Compound & Space group & System & measured & Method & Result \\
\hline
Ag₃InP₂O₈ & C2/m & +3% equibiaxial strain in (001) & - & DFT-HSE06 & a 9.021 Å; unit-cell parameter b 5.716 Å; c 7.081 Å; density ρ 5.737 g/cm3; mean nearest-neighbor separation 1.740 Å; minimum first-shell distance around O 1.528 Å \\
Ni₆CuGe & P-6m2 & +2% uniaxial strain parallel to [1-100] & - & DFT-PBEsol & a 5.032 Å; c 4.019 Å; density ρ 9.334 g/cm3; mean nearest-neighbor separation 2.452 Å; minimum first-shell distance around Ge 2.463 Å; maximum distance from Ge to its first-shell neighbors 2.520 Å \\
Co2Ni9As & P4/mmm & -2.4% biaxial strain in the (001) plane & - & DFT-PBEsol & a 3.403 Å; c 10.78 Å; density ρ 9.590 g/cm3; mean nearest-neighbor separation 2.406 Å; minimum first-shell distance around Co 2.406 Å; maximum distance from Co to its first-shell neighbors 2.452 Å \\
cesium hexafluorosilicate (Cs₂SiF₆) & Fm-3m & +2% equibiaxial strain in (111) & unstrained Cs2SiF6 (K2PtCl6 type (J1_1), Fm-3m): a = 8.89 Å & DFT-HSE06 & a 9.072 Å; density ρ 3.633 g/cm3; mean nearest-neighbor separation 2.033 Å; minimum first-shell distance around Si 1.698 Å; maximum distance from Si to its first-shell neighbors 1.698 Å; perpendicular strain ε⊥ along the (111) normal -1.937 % \\
YScInN₃ & Imm2 & +1.5% uniaxial strain parallel to [001] & - & DFT-PBEsol & a 3.305 Å; unit-cell parameter b 4.669 Å; c 9.970 Å; density ρ 6.275 g/cm3; mean nearest-neighbor separation 2.293 Å; minimum first-shell distance around Sc 2.252 Å \\
TiSi₄C₅ & R3m & - & - & DFT-r2SCAN & a 3.125 Å; c 38.58 Å; density ρ 3.362 g/cm3; mean nearest-neighbor separation 1.899 Å \\
TeSe₃O & P1 & +1.5% uniaxial strain parallel to [010] & - & DFT-PBEsol & a 4.048 Å; unit-cell parameter b 6.334 Å; c 9.731 Å; density ρ 5.233 g/cm3; mean nearest-neighbor separation 2.246 Å; minimum first-shell distance around O 1.992 Å \\
V₅Te₄ & I4/m & - & - & DFT-PBEsol & a 9.505 Å; c 3.898 Å; density ρ 7.215 g/cm3; mean nearest-neighbor separation 2.624 Å; minimum first-shell distance around Te 2.737 Å; maximum distance from Te to its first-shell neighbors 2.806 Å \\
NiCuAl₂ & Imm2 & +1% equibiaxial strain in (001) & - & DFT-r2SCAN & a 2.773 Å; unit-cell parameter b 7.881 Å; c 4.691 Å; density ρ 5.708 g/cm3; mean nearest-neighbor separation 2.497 Å; minimum first-shell distance around Al 2.492 Å \\
hexagonal yttrium disilicide & - & +1% uniaxial strain parallel to [0001] & unstrained YSi2 (P6/mmm): a = 3.83, c = 4.14 Å (diffraction); unstrained YSi2 (hexagonal, P6/mmm): density = 4.265 g/cm³ (X-ray) & DFT-r2SCAN & a 4.071 Å; c 4.022 Å; density ρ 4.173 g/cm3; mean nearest-neighbor separation 2.598 Å; minimum first-shell distance around Y 3.093 Å; maximum distance from Y to its first-shell neighbors 3.093 Å \\
WTi₂S₂Se₄ & P3m1 & -2% equibiaxial strain in (0001) & - & r²SCAN+D3(BJ) & a 3.287 Å; c 19.67 Å; density ρ 5.950 g/cm3; mean nearest-neighbor separation 2.488 Å; minimum first-shell distance around W 2.433 Å; maximum distance from W to its first-shell neighbors 2.434 Å \\
indium sulfide (In₂S₃) & Cc & -3% uniaxial strain parallel to [010] & unstrained In2S3 (β, I41/amd): density = 4.63 g/cm³ (300 K) & DFT-HSE06 & a 12.41 Å; unit-cell parameter b 6.798 Å; c 7.466 Å; density ρ 4.057 g/cm3; mean nearest-neighbor separation 2.452 Å; minimum first-shell distance around S 2.438 Å \\
HfS3 & P21/m & - & a = 5.114, b = 3.608, c = 8.974 Å (monoclinic ZrSe3-type, powder XRD, on the paper's own axes), density = 5.7 g/cm³ & HSE06+D3 & a 5.078 Å; unit-cell parameter b 3.577 Å; c 9.126 Å; density ρ 5.542 g/cm3; mean nearest-neighbor separation 2.312 Å; interaxial angle β in the conventional cell 96.86 deg \\
epsilon-niobium nitride & - & - & a = 2.952, c = 11.25 Å (ε (NbN I), hexagonal, X-ray powder diffraction); NbN (hexagonal): density = 8.4 g/cm³ & DFT-r2SCAN & a 2.981 Å; c 11.24 Å; density ρ 8.205 g/cm3; mean nearest-neighbor separation 2.213 Å; minimum first-shell distance around N 2.204 Å; maximum distance from N to its first-shell neighbors 2.241 Å \\
Ca2MnSe3 & Cmcm & no spin & - & DFT-r2SCAN & a 4.023 Å; unit-cell parameter b 12.66 Å; c 11.25 Å; density ρ 4.313 g/cm3; mean nearest-neighbor separation 2.545 Å \\
NiPtO₄ & P-3m1 & -3% uniaxial strain parallel to [0001] & - & r²SCAN+rVV10 & a 2.971 Å; c 24.39 Å; density ρ 8.491 g/cm3; mean nearest-neighbor separation 1.958 Å; minimum first-shell distance around Pt 1.999 Å; maximum distance from Pt to its first-shell neighbors 2.000 Å \\
Ti₂Mo₅Co & Pmmm & +2% uniaxial strain parallel to [100] & - & DFT-PBEsol & a 3.174 Å; unit-cell parameter b 4.345 Å; c 8.576 Å; density ρ 8.906 g/cm3; mean nearest-neighbor separation 2.623 Å; minimum first-shell distance around Co 2.594 Å \\
ordered Sn₀.₁₂₅Ge₀.₇₅Si₀.₁₂₅ & Amm2 & - & - & DFT-PBEsol & a 4.074 Å; unit-cell parameter b 8.131 Å; c 11.53 Å; density ρ 5.069 g/cm3; mean nearest-neighbor separation 2.452 Å \\
Mo₅Co₃Ni₂ & Cm & under 10 GPa pressure & - & DFT-r2SCAN & a 9.822 Å; unit-cell parameter b 2.574 Å; c 9.866 Å; density ρ 10.34 g/cm3; mean nearest-neighbor separation 2.471 Å; mean distance between the cobalt site and the 12 closest atoms 2.577 Å \\
IrRh₅Al₈ & P2/m & +0.75% equibiaxial strain in (001) & - & DFT-r2SCAN & a 7.203 Å; unit-cell parameter b 4.223 Å; c 7.239 Å; density ρ 7.414 g/cm3; mean nearest-neighbor separation 2.516 Å; minimum first-shell distance around Al 2.497 Å \\
Ag₄Sn & C2/m & - & Ag4Sn (Mg type (hP2), P63/mmc): density = 10 g/cm³ & DFT-r2SCAN & a 9.266 Å; unit-cell parameter b 4.253 Å; c 6.541 Å; density ρ 9.890 g/cm3; mean nearest-neighbor separation 2.910 Å; interaxial angle β in the conventional cell 134.2 deg \\
ordered Mg₀.₅Cd₀.₅S & P-4m2 & - & - & DFT-HSE06 & a 4.091 Å; c 11.49 Å; density ρ 3.469 g/cm3; mean nearest-neighbor separation 2.488 Å \\
Ca3Ag3As2Sb & P-62m & - & - & DFT-r2SCAN & a 7.316 Å; c 4.366 Å; density ρ 5.869 g/cm3; mean nearest-neighbor separation 2.881 Å \\
β-silicon nitride & - & -0.8% uniaxial strain parallel to [0001] & unstrained Si3N4 (P63/m): density = 3.2 g/cm³ (ceramic, hot-pressed, >95% Si3N4); unstrained Si3N4 (β, P63/m): a = 7.607, c = 2.911 Å & DFT-PBEsol & a 7.639 Å; c 2.887 Å; density ρ 3.193 g/cm3; mean nearest-neighbor separation 1.734 Å; minimum first-shell distance around N 1.734 Å; maximum distance from N to its first-shell neighbors 1.741 Å \\